Formula; Symmetry; System; Method; Remark; Result; expt.
MgMnSn; P4/nmm; -; r2SCAN+rVV10; -; "density of states within about 0.4 eV of the Fermi level 0.376 states/eV per atom; largest spin moment on one atom 3.834 μB"; -
SrMoO4; Cmcm; -; LDA; -; formation energy -2.84 eV per atom; SrMoO4 (tetragonal, I41/a): formation enthalpy = -2.693 eV/atom
Rb2TaNbO6; Cm; on the lattice of K2TaNbO6; SOGGA; -; computed band gap 1.90 eV; -
MgWRh2; P4/mmm; +3% biaxial strain in the (100) plane; PET-OMAD-S (machine-learned potential); -; "energy relative to the unstrained cell 26.14 meV/atom; mean in-plane stress, positive in tension 9.085 GPa"; -
YLuAgO2; I4mm; -; HSE06; -; formation energy -2.54 eV per atom; -
Ni2ZnGe; P4/mmm; -; r2SCAN; -; volume 11.9 Å³ per atom; -
Sb2Te3; P-3m1; -; HSE06+D3; -; computed band gap 0.62 eV; Sb2Te3 (R-3m): band gap = 0.28 eV
Ba2LaO3F; P4/nmm; -; r2SCAN; doubtful; hole mass (harmonic mean over directions) 1.270 m_e; -
SrIr2B2N; I4/mmm; at 5 GPa; mBEEF; -; density of states within about 0.2 eV of the Fermi level 0.313 states/eV per atom; -
Hf2TiN3; Immm; -; r2SCAN; -; "lattice constant a 3.150 Å; lattice constant b 4.444 Å; lattice constant c 9.424 Å; density 11.25 g/cm³; mean distance to the nearest neighbour 2.211 Å"; -
AgInI4; I-4; at 3 GPa; PBEsol; -; volume 33.4 Å³ per atom; -
SrAu2Sn; R-3m; -; SCAN; -; formation energy -0.69 eV per atom; -
Cs2CaCdP2; P-4m2; -; mBJ; doubtful; hole mass (harmonic mean over directions) 1.182 m_e; -
CaLa2Te3; P-3m1; +3.6% shear strain between [0001] and [1-100]; r2SCAN; -; lowest optical phonon at the zone centre (negative if imaginary) 68.24 cm⁻¹; -
NaCO3; R-3c; -; PBEsol; -; volume 12.8 Å³ per atom; -
NaC; Immm; -; WC; -; computed band gap 3.44 eV; -